compound; symmetry; system; theory; remark; calculated band gap [eV]; observed
TaS2; R-3m; sheet, 3 layers; RPBE; -; 0.00; -
As2Sb2SeTe4S; -; sheet; DFT-PBEsol; -; 0.51; -
tetragonal Au2WS4; P-42m; -; HSE06@PBE; -; 1.30; -
rhombohedral GaAlO3; R3c; (11-20) surface, 4.9-Å-thick slab; HSE06@PBE; -; 3.52; GaAlO3 (alloy, R-3c): band gap = 6.45 eV (film, XPS energy-loss onset)
polar orthorhombic ZrO2; -; (100) surface, 5.3-Å-thick slab; r2SCAN0; -; 6.36; bulk ZrO2 (phase not stated): band gap = 5.8 eV (indirect)
rock-salt RbCl; Fm-3m; (001) surface, 16.7-Å-thick slab; HSE06@PBE; -; 6.03; bulk RbCl (NaCl type, Fm-3m): band gap = 8.2 eV
Sn3S4Te2; P3m1; -; DFT-PBE; -; 0.00; -
rhombohedral Zn2NCl; R3m; -; hybrid DFT (HSE06); -; 1.15; Zn2NCl (Pna21): band gap = 3.21 eV
tetragonal AlNbO4; I-4m2; -; hybrid DFT (HSE06); -; 3.06; -
cubic BaSrTi2O6; Fm-3m; -; GW (G0W0@PBE); -; 3.35; Ba0.5Sr0.5TiO3 (alloy, Pm-3m): optical gap = 3.2 eV (film, spin-coated at 8000 rpm on Si, annealed at 850 C, Tauc plot from reflectance)
LiBC5; -; (010) thin film, ~12 Å thick ({10-10} of the parent hexagonal lattice); DFT (LDA); -; 0.21; -
InBiSb2Te6; -; ultrathin sheet; rSCAN; -; 0.52; -
Mg2H2O3; P-3m1; sheet, 1 layer; PBE+D3(BJ); -; 2.70; -
rhombohedral ordered Al1.5Ga0.5O3; R3; -; DFT (r2SCAN); -; 5.67; Al1.5Ga0.5O3 (alloy, R-3c): band gap = 7.88 eV (film, XPS energy-loss onset)
orthorhombic ordered CuCl0.5I0.5; Pmc21; -; PBE+D3(BJ); -; 0.52; -
monoclinic InAlO3; C2/m; -; DFT-PBEsol; -; 2.47; -
monoclinic BiSb3S2Te4; Cm; (010) surface, 4.2-Å-thick slab; DFT (LDA); -; 1.03; -
hcp Mg; P63/mmc; (10-10) surface, 11.0 Å film; LDA (VWN); -; 0.00; bulk Mg (P63/mmc): band gap = 0 eV (a metal, no gap)
monoclinic InScO3; C2/m; (100) surface, 11.5-Å-thick slab; DFT-PBEsol; -; 2.03; -
tetragonal ThScAs2; P4/mmm; -; DFT (r2SCAN); -; 0.00; -
ε-FeSi; P213; (001) surface, 11.0 Å film; optB86b-vdW; doubtful; 0.00; bulk FeSi (B20 cubic chiral, P213): band gap = 0.06 eV (single crystal, electrical resistivity)
Pd; -; -; WC+SOC; -; 0.00; band gap = 0 eV (a metal, no gap)
θ-Al2O3; -; (110) surface, 11.3-Å-thick slab; HSE06@PBE; -; 4.46; bulk Al2O3 (θ, C2/m): band gap = 7.4 eV
BAs; P63/mmc; sheet, 2 layers; r2SCAN+rVV10; -; 0.54; bulk BAs (cubic (zinc blende), F-43m): band gap = 1.82 eV (single crystal, 300 K, UV-visible absorption)